At the AM05 level, orthorhombic ordered In0.625Sc0.375N (Cmm2, #35) (remark: doubtful: it includes the strain energy of another functional's geometry) shows a ΔE_f of -0.6 eV/atom.
At the DFT-LDA level, RuSe2 (Pa-3) shows an isotropic Poisson ratio (VRH) of 0.243, a longitudinal wave speed c_L in a polycrystal of 6.110 km s⁻¹, an aggregate shear-wave velocity V_S of 3.561 km s⁻¹ and a Debye temperature derived from elastic moduli of 453.6 K.
According to PET-OMat-S+D3(BJ) (machine-learned potential), cubic Ba2SnTiO6 (Fm-3m, #225) (pressure: 5 GPa) has a volume per atom of 13 Å³/atom.
At the r2SCAN meta-GGA level, monoclinic AgCrHfS4 (P2/m, #10) shows a net magnetization of 0.4 μ_B/atom.
According to DFT (PBE), trigonal Ti3W3Al2C4 (P-3m1, #164) (biaxially strained by -2.25% in the (10-10) plane, cell otherwise fixed) has a density of electronic states g(E) within roughly 0.4 eV on either side of the Fermi level of 0.327 states/eV per atom, a strain energy of 20.65 meV atom⁻¹ and a half-trace of the in-plane stress tensor (compression negative) of -12.57 GPa.
At the DFT (PBEsol) level, orthorhombic ordered Ga0.5Al0.5P (Ima2, #46) shows a volumetric mass density of 3.244 g/cm³, a mean nearest-neighbour (NN) spacing of 2.361 angstrom, a lattice parameter along the a axis of 7.715 angstrom, a lattice parameter b of 7.715 angstrom and a c-axis lattice parameter of 10.91 angstrom.
According to DFT (PBE), orthorhombic NbWCN (Pmma, #51) (under biaxial strain of -4.5% in the (001) plane) has a density of electronic states g(E) within roughly 0.2 eV on either side of the Fermi level of 0.223 states/eV per atom, a strain energy of 101.5 meV atom⁻¹ and a half-trace of the in-plane stress tensor (compression negative) of -36.38 GPa.
At the PBE+U level, GdMn4Al8 (I4/mmm) shows a ΔE_f of -0.3 eV/atom.
According to r2SCAN meta-GGA, tetragonal RuNiAgAl2 (I4mm, #107) has a density of electronic states g(E) within roughly 0.2 eV on either side of the Fermi level of 0.447 states/eV per atom.
According to DFT (PBEsol), Mg3P2 (Ia-3) has a hole effective mass m_h* harmonically averaged over directions of 0.452 m₀.
At the DFT (PBEsol) level, CoNi2Sn6 (I4/mmm) (-2.4% biaxial strain in the (001) plane, other dimensions held) shows a mean nearest-neighbour (NN) spacing of 2.618 angstrom, a minimum first-shell coordination distance d_min of Sn of 2.614 angstrom and a longest Sn bond length in the first coordination shell of 3.106 angstrom.
According to DFT-LDA, Hf2TaS3Se3 (P3m1) has a density of electronic states g(E) within roughly 0.2 eV on either side of the Fermi level of 0.293 states/eV per atom.
At the DFT (PBE) level, trigonal NbMoSe3Te (P3m1, #156) shows a density of electronic states g(E) within roughly 0.2 eV on either side of the Fermi level of 0.655 states/eV per atom.
At the DFT (PBEsol) level, orthorhombic ZnSiO3 (Pnma, #62) shows a volume per atom of 8 Å³/atom. In the lab, ZnSiO3 (C2/c) shows a volume of 11.05 Å³/atom (diffraction).
At the PET-OMAD-S (machine-learned potential) level, rhombohedral ordered Hf0.4Zr0.6N (R-3m, #166) shows a lowest optical-branch frequency at the BZ center (negative for an imaginary mode) of 95.14 1/cm.
At the DFT (PBEsol) level, cubic Hf4Co7Ge6 (Im-3m, #229) (remark: doubtful: the average over energy may be far from the value at the Fermi level itself, and can even change the other way) shows a density of electronic states g(E) within roughly 0.4 eV on either side of the Fermi level of 0.454 states/eV per atom.
According to AM05, diamond (C) (biaxially strained by +3.6% in the (001) plane, cell otherwise fixed) has a calculated min. direct gap of 4.770 eV. As measured, unstrained C (diamond, Fd-3m) has a smallest direct gap of 7.3 eV.
According to DFT (PBEsol), tetragonal ordered Sc0.5In0.5N (P4/mmm, #123) has a ΔE_f of -0.9 eV/atom.
At the MS2 level, monoclinic WMo3S4Te4 (Pm, #6) (remark: doubtful: it includes the strain energy of another functional's geometry) shows a ΔE_f of -0.5 eV/atom.
At the SevenNet-l3i5 (machine-learned potential) level, trigonal HfZrTaN3 (P3m1, #156) shows a c44 of 119.6 GPa, an isotropic Poisson ratio (VRH) of 0.347, a longitudinal wave speed c_L in a polycrystal of 5.744 km s⁻¹, an aggregate shear-wave velocity V_S of 2.779 km s⁻¹ and a Debye temperature derived from elastic moduli of 411.4 K.
According to MACE-MPA-0 (machine-learned potential), orthorhombic Pb2TiZrO6 (Pmm2, #25) (remark: doubtful: it relaxed to a cell whose proportions differ from the given one's by over 8%) has a Hill-averaged shear modulus G_H of 24.01 GPa, a Hill Young's modulus E_H of 63.98 GPa, an isotropic Poisson ratio (VRH) of 0.332, a longitudinal wave speed c_L in a polycrystal of 3.613 km s⁻¹, an aggregate shear-wave velocity V_S of 1.811 km s⁻¹ and a Debye temperature derived from elastic moduli of 246.7 K. When PbZr0.5Ti0.5O3 (alloy) is measured, the shear modulus is 30 GPa (ceramic, sample possibly porous).
According to CHGNet 0.3.0 (machine-learned potential), In2GaAlAs4 (Pmm2) (+1.2% biaxial strain in the (010) plane) has a strain energy of 1.217 meV atom⁻¹ and a half-trace of the in-plane stress tensor (compression negative) of 0.602 GPa.
According to HSE06@PBE, monoclinic InGa2AlP4 (Cm, #8) has a calculated E_g of 2.2 eV.
At the PBE+D3(BJ) level, trigonal Te (P3121) shows a volume per atom of 32 Å³/atom. Experiment gives it a volume of 33.77 Å³/atom (diffraction).